Zr2Al3 [Cmcm, #63] / r2SCAN+rVV10 / formation energy -0.52 eV atom⁻¹ [experimental value: Zr2Al3 (orthorhombic Zr2Al3 type (oF40), Fdd2): formation enthalpy = -298 kJ/mol, or -0.6177 eV/atom (298 K, solution calorimetry in liquid Al)]
CsKLaBiSe4 [P2/m, #10] / AM05 / formation energy -1.25 eV atom⁻¹
TaCu [P4/mmm, #123] / RPA@r2SCAN (remark: doubtful: it includes the strain energy of another functional's geometry) / formation energy 0.16 eV atom⁻¹
Cs3NiO2 [P42/mnm, #136] / mBEEF / formation energy -1.13 eV atom⁻¹
MoSbBi [C2/m, #12] / r2SCAN+rVV10 / formation energy 0.10 eV atom⁻¹
Li2CsAsI6 [R-3, #148] / hybrid DFT (HSE06) / formation energy -1.02 eV atom⁻¹
Cs2TlPO4 [Imm2, #44] / DFT (PBEsol) / formation energy -2.00 eV atom⁻¹
ordered In0.2Al0.8P0.8As0.2 [I-4, #82] / PBEsol+D3(BJ) / formation energy -0.42 eV atom⁻¹
TaPt3Se8 [C2/m] / HSE06+D3(BJ) / formation energy -0.49 eV atom⁻¹
Hg2SnS2Te [P3m1] / PET-MAD-S 1.6 (machine-learned potential) / formation energy -0.16 eV atom⁻¹
BaAuZn2Ga [I4mm, #107] / DFT (PBEsol) / formation energy -0.41 eV atom⁻¹
CaLa3Te4 [Cmmm, #65] / DFT (r2SCAN) / formation energy -1.84 eV atom⁻¹
WMn2InB4 [Pmmm] / DFT (PBEsol) / formation energy -0.26 eV atom⁻¹
C12H4F4Cl2O2 [P-1, #2] / r2SCAN+D4 (remark: doubtful: it includes the strain energy of another functional's geometry) / formation energy -0.45 eV atom⁻¹
Nb3Ru5Co4 [Pmmm] / MS1 / formation energy -0.15 eV atom⁻¹
Cs2Fe3ZrF12 [C2/m] / PBE+U / formation energy -3.15 eV atom⁻¹
SrPdFeBi2 [F222, #22] / MS-B86bl (remark: doubtful: it includes the strain energy of another functional's geometry) / formation energy -0.29 eV atom⁻¹
CdSbO2Cl [C2/m, #12] / hybrid DFT (HSE06) / formation energy -1.14 eV atom⁻¹
Mo2Ge [P-31m, #162] / DFT (r2SCAN) / formation energy 0.40 eV atom⁻¹
Sn5SeTe4 [R-3m] / DFT (PBEsol) / formation energy -0.32 eV atom⁻¹
Fe14CoNi [I4/mmm, #139] / MACE-MPA-0 (machine-learned potential) / formation energy 0.01 eV atom⁻¹
MnAgTl2Te4 [I-42m, #121] / DFT (r2SCAN) / formation energy -0.25 eV atom⁻¹
Sc4NbGa3 [I4/mmm, #139] / SG4 / formation energy -0.45 eV atom⁻¹
Ta2MnPd9 [I4/mmm, #139], I4/mmm order with 56% unlike pairs / PET-OMat-S (machine-learned potential) / formation energy -0.43 eV atom⁻¹